r²SCAN+U run on monoclinic TiO (C2/m) finished: net magnetization = 0.00 μ_B/atom
HSE06 run on rock-salt CsF (Fm-3m) finished: theoretical bandgap energy = 7.38 eV [experimental value: band gap 9.9 eV]
r²SCAN+U+rVV10 run on triclinic NbFeCl6 (P-1) finished: atomic volume = 22.4 Å³/atom
HSE06 run on monoclinic HfLuO3F (Pc) finished: atomic volume = 12.0 Å³/atom
HSEsol run on triclinic CdMg3CaTe5 (P1) finished: net magnetization = 0.00 μ_B/atom
r²SCAN+rVV10 run on LiAlZr2S6 (P-31m) finished: density = 3.26 g/cm³, decomposition energy (negative if stable) = 60 meV per atom, crystal binding energy relative to isolated atoms = 5.18 eV/atom
r²SCAN+U run on trigonal CrKF3 (P3121) finished: density = 3.37 g/cm³, decomposition energy (negative if stable) = 40 meV per atom
r2SCAN run on cubic Pd4Ba2H (F-43m) finished: formation energy = -0.58 eV/atom
HSE06 run on orthorhombic Al2Cd2Te5 (Imm2) finished: theoretical bandgap energy = 1.35 eV
PBE run on monoclinic Ir2Zr2Si (C2/c) finished: net magnetization = 0.00 μ_B/atom
PBE run on KAgO2 (Cmcm) finished: formation energy = -0.70 eV/atom
r2SCAN run on HfNbN2 (P4/mmm), no spin finished: shear modulus μ = 151 GPa, Young modulus = 389 GPa
r2SCAN run on Cr(SeO3)2 (P-3) finished: atomic volume = 14.1 Å³/atom
r²SCAN+U run on Cs3Ni2AsO2(AsO4)2 (P1) finished: atomic volume = 18.5 Å³/atom
r²SCAN+rVV10 run on orthorhombic Co2BiRbO6 (Cmcm), no spin finished: shear modulus μ = 30.1 GPa, Young modulus = 78.3 GPa
r2SCAN run on orthorhombic PdBr2 (Pnnm) finished: atomic volume = 29.6 Å³/atom [experimental value: PdBr2 (C2/c): volume 27.39 Å³/atom (diffraction)]
r²SCAN+U run on triclinic CoCuP2O7 (P1) finished: net magnetization = 0.00 μ_B/atom
r2SCAN run on ScMn2 (Ama2) finished: site magnetic moment (max.) = 3.47 Bohr magnetons, magnetisation μ0M = 0.00 T, modulus of the electron spin polarization P(EF) = 3 %, FM stabilisation energy against the most favourable competing order = -228 meV per magnetic atom
r²SCAN+U run on trigonal MoNiBa2O6 (P-3m1) finished: site magnetic moment (max.) = 1.60 Bohr magnetons, magnetisation μ0M = 0.00 T, FM stabilisation energy against the most favourable competing order = -1 meV per magnetic atom [experimental value: MoNiBa2O6 (Fm-3m): ordered moment 2.04 μB (for Ni, by neutron diffraction, on a powder)]
PBE run on tetragonal CuCsF4 (I4/mcm) finished: formation energy = -1.95 eV/atom
r2SCAN run on hexagonal AlUSi (P63/mmc) finished: density = 7.99 g/cm³, decomposition energy (negative if stable) = 17 meV per atom, crystal binding energy relative to isolated atoms = 4.93 eV/atom, DOS at the Fermi level = 0.40 per eV per atom
r²SCAN+D4 run on trigonal Bi3SeS2I3 (P31m) finished: formation energy = -0.47 eV/atom
r²SCAN+rVV10 run on hexagonal Ag5Ba (P6/mmm) finished: density = 8.46 g/cm³, decomposition energy (negative if stable) = -10 meV per atom, crystal binding energy relative to isolated atoms = 3.16 eV/atom, DOS at the Fermi level = 0.57 per eV per atom
r2SCAN run on cubic WTa3C4 (Pm-3m) finished: formation energy = -0.44 eV/atom
r2SCAN run on cubic AgCaLi2 (Fm-3m) finished: atomic volume = 21.2 Å³/atom
r²SCAN+U run on rhombohedral FeMnLiF6 (R3) finished: theoretical smallest direct gap = 2.05 eV
r²SCAN+rVV10 run on orthorhombic NaRb3Cs2Se3 (Amm2) finished: density = 3.92 g/cm³, decomposition energy (negative if stable) = 47 meV per atom, crystal binding energy relative to isolated atoms = 2.74 eV/atom
r2SCAN run on LiScO2 (R-3m) finished: density = 3.44 g/cm³, crystal binding energy relative to isolated atoms = 6.03 eV/atom
r2SCAN run on CaOs2O6 (P-31m) finished: atomic volume = 12.9 Å³/atom
r²SCAN+D4 run on SbXeF7 (P21/m) finished: formation energy = -1.85 eV/atom
r2SCAN run on monoclinic Mn2Cu7O8 (C2/m) finished: net magnetization = 0.29 μ_B/atom
r²SCAN+rVV10 run on monoclinic TcVCl6 (C2) finished: theoretical bandgap energy = 0.87 eV